Formula & Symmetry & Method & Result & experimental value \\
\hline
CdCl2-type NiI2 & R-3m & vdW-DF2 & lattice constant a 4.121 Å; unit cell dimension c 20.343 Å & a = 3.922, c = 19.808 Å (rhombohedral R-3m layered, 300 K, hexagonal setting, neutron diffraction) \\
rock-salt MgO & - & PBE & lattice constant a 4.254 Å & a = 4.2 Å (rock salt, powder XRD) \\